First-principles data

Within MS2, MoTa2NbS8 (P-6m2) is found to have a calculated band gap of 0.00 eV.
MnCoSiO4 (Pnma) was studied in PBE+U, where its E_f equals -2.34 eV atom⁻¹.
Within SevenNet-0 (machine-learned potential), B2 FeCo (Pm-3m) is found to have a volume per atom of 11.5 Å³ per atom. In experiments on it, the volume is 11.66 Å³/atom (diffraction).
Within DFT-PBE, ZrTe2 (P-3m1) is found to have a volume per atom of 32.3 Å³ per atom.